LiTa4Se8 (C2/m), no spin / r2SCAN+D4 / volume: 21.2 Å³ per atom
Na2Li7Sb3 (P-3m1) / optB86b-vdW / volume: 18.9 Å³ per atom
Ta2NbHg (P4/nmm) / r2SCAN meta-GGA / volume: 18.8 Å³ per atom
Rb6NaLiSi8 (P213), no spin / r2SCAN+rVV10 / volume: 32.5 Å³ per atom
La4O4NF (P2/m) / r2SCAN meta-GGA / volume: 17.0 Å³ per atom
Pt4In3Ga (Pmm2) / DFT-LDA / volume: 18.7 Å³ per atom
YPtSb (F-43m) / r2SCAN+rVV10 / volume: 23.5 Å³ per atom [experiment: volume 23.05 Å³/atom (diffraction)]
BaSr2BiI3 (P3_121) / HSE06 hybrid DFT / volume: 45.8 Å³ per atom
RbKSi2 (P23) / r2SCAN meta-GGA / volume: 33.3 Å³ per atom
V2Te3 (C2/m) / r2SCAN+rVV10 / volume: 24.5 Å³ per atom
SrW4Re2N9 (Amm2) / r2SCAN meta-GGA / volume: 12.3 Å³ per atom
Hf2TiO6 (P2_1/c) / r2SCAN meta-GGA / volume: 11.1 Å³ per atom
ThCoH2 (Cmcm) / r2SCAN meta-GGA / volume: 12.8 Å³ per atom
SnGe4O(AsO4)6 (R-3) / r2SCAN+rVV10 / volume: 14.5 Å³ per atom
Heusler Co2TiAl (Fm-3m) / r2SCAN meta-GGA / volume: 12.3 Å³ per atom
SnGe3(SeO3)8 (P-1) / r2SCAN+rVV10 / volume: 14.3 Å³ per atom
Fe3PdB2 (P-1) / r2SCAN meta-GGA / volume: 10.1 Å³ per atom
BaAc4NiS4 (Cmcm) / r2SCAN meta-GGA / volume: 29.0 Å³ per atom
HgBeF4 (P2_1/c) / r2SCAN meta-GGA / volume: 11.6 Å³ per atom
BaPb2As2 (R-3m) / vdW-DF3-opt2 / volume: 31.9 Å³ per atom
Mg2OsBr6 (R-3) / r2SCAN+rVV10 / volume: 25.3 Å³ per atom
Sc2SbAs (P4/nmm) / r2SCAN meta-GGA / volume: 23.0 Å³ per atom
AgSbO3 (R-3c) / r2SCAN meta-GGA / volume: 11.9 Å³ per atom [experiment: AgSbO3 (Fd-3m): volume 13.44 Å³/atom (298 K, diffraction)]
Rb4SrCl6 (R-3c) / r2SCAN+rVV10 / volume: 33.0 Å³ per atom
Sc3Sb2N2 (R-3m) / r2SCAN meta-GGA / volume: 18.1 Å³ per atom
Li21Pd16H21 (Pmmm) / r2SCAN meta-GGA / volume: 10.7 Å³ per atom
InS (P-6m2) / rev-vdW-DF2 / volume: 26.6 Å³ per atom [experiment: InS (Pnnm): volume 23.29 Å³/atom (diffraction)]
Ni4GeSi3 (Pm) / r2SCAN meta-GGA / volume: 12.3 Å³ per atom
Rb2BaAu4 (I-42d) / r2SCAN meta-GGA / volume: 35.1 Å³ per atom
NaCo2S2 (Pnma) / r2SCAN meta-GGA / volume: 16.2 Å³ per atom
W24N47Cl (P1) / r2SCANh / volume: 20.1 Å³ per atom
RbZnGaSb2O8 (P4_2/m) / r2SCAN meta-GGA / volume: 12.6 Å³ per atom